GaSb (gallium(III) antimonide), film, in (110) orientation,, about 11 Å thick, with As for the outermost Sb
functional: HSE06@PBE
calculated Eg: 0.84 eV

MnFe2O4 (manganous ferrite) [Fd-3m, cubic]
functional: PBEsol
remark: doubtful
magnetization M: 1.00 μB per atom
measured: saturation moment per atom = 0.714 μB (extrapolated to 0 K)

orthorhombic palladium monogermanide
functional: PBE
a-axis lattice constant: 5.834 Å
lattice constant b: 3.586 Å
lattice parameter c: 6.329 Å
volumetric mass density: 8.982 g cm⁻³
⟨dNN⟩: 2.517 Å
minimum atomic pair distance r_min: 2.517 Å
measured: a = 5.8, b = 3.5 Å (powder, X-ray diffraction, on the paper's own axes)

RhCo [R-3m], (10-10) surface, 6.1 Å film
functional: PBE
⟨dNN⟩: 2.505 Å
film thickness t from the outermost nuclear positions: 5.202 Å
minimum atomic pair distance r_min: 2.419 Å

IrMnSi [Pnma, orthorhombic]
functional: r2SCAN+rVV10
remark: doubtful: it includes the strain energy of another functional's geometry
ΔHf: -0.67 eV per atom

Rb2CaH4 [I4/mmm], (001) surface, 7.3 Å film
functional: LDA
EA: 1.53 eV

ZrO2 (zirconium(IV) oxide) [Pca2_1, orthorhombic], (100) facet, 10.4 Å film
functional: HSE06@PBE
calculated Eg: 5.46 eV
measured: bulk ZrO2 (phase not stated): band gap = 5.83 eV

MnPtS4, sheet
functional: WC
magnetization M: 0.50 μB per atom

Ga2NAs, (11-20) film, about 7 Å thick (on the ordered crystal's own axes), with Sb for the outermost As
functional: HSE06
ionization energy: 5.07 eV

ReAuO4 [I4_1/a, tetragonal]
functional: PBEsol
electron effective mass: 0.53 m_0

GeSiC [C2/m], (010) surface, 3.4 Å film
functional: PBE
calculated Eg: 0.00 eV

ordered InP0.6Sb0.4 [Cm, monoclinic]
functional: PET-MAD-S 1.6 (machine-learned potential)
average volume per atom: 29.1 Å³ per atom

tetragonal WSi2 [I4/mmm]
functional: rev-vdW-DF2
DOS within ~0.2 eV of EF: 0.095 states/eV per atom

ordered In0.5Ga0.5Se [Cm, monoclinic], atomically thin sheet, 2 layers
functional: r2SCAN+D3(BJ)
calculated direct gap Eg,dir: 2.092 eV

BiIn2 [P6_3/mmc, hexagonal]
functional: PBE
remark: doubtful
DOS within ~0.2 eV of EF: 0.434 states/eV per atom

SnPbTl2Te4, film, in (100) orientation,, about 7 Å thick ({0001} on the underlying hexagonal axes), with In for the outermost Tl
functional: PBEsol
⟨dNN⟩: 2.935 Å
height difference Δz between the highest and lowest atoms: 5.809 Å
nearest-neighbour distance from a substitution site to the rest of the slab: 2.831 Å